r2SCAN+U+rVV10 gives CuFeI4 (space group I-4, #82) a volume of 35.0 Å³/atom.
DFT (r2SCAN) gives BaCa3Ir (space group P63/mmc, #194) a volume of 38.3 Å³/atom.
DFT (r2SCAN) predicts that Mo9Se11 (space group Cmcm) has a volume of 22.3 Å³/atom. When Mo9Se11 (P63/m) is measured, the volume is 23.29 Å³/atom (293 K, diffraction).
DFT (r2SCAN) predicts that Mn7Fe3 (space group P21) has a volume of 13.5 Å³/atom.